Simulation summary

crystal	symmetry	system	method	result	experimental value
InAlPAs	#156	-1.5% [11̄00] uniaxial strain	HSE06	lattice constant a 4.031 Å; lattice constant c 6.751 Å; density 4.287 g/cm³; mean distance to the nearest neighbour 2.466 Å; shortest distance from As to its first shell of neighbours 2.451 Å; longest distance from As to its first shell of neighbours 2.564 Å	-
MgB4	Pnma	-1.2% biaxial strain in the (100) plane	HSE06	lattice constant a 5.502 Å; lattice constant b 4.320 Å; lattice constant c 7.316 Å; density 2.580 g/cm³; mean distance to the nearest neighbour 1.819 Å; shortest distance from B to its first shell of neighbours 1.661 Å	MgB4 (Pnma): a = 5.464, b = 4.428, c = 7.472 Å (diffraction, on the paper's own axes); unstrained MgB4 (Pnma): density = 2.495 g/cm³ (pycnometry)
HfWTi₃C₅	#160	-	r²SCAN	formation energy -0.85 eV per atom	-
GdCdAsO	#129	-	PBEsol	lattice constant a 4.080 Å; lattice constant c 8.976 Å; density 8.015 g/cm³; mean distance to the nearest neighbour 2.522 Å; shortest distance from Gd to its first shell of neighbours 2.298 Å; longest distance from Gd to its first shell of neighbours 2.298 Å	-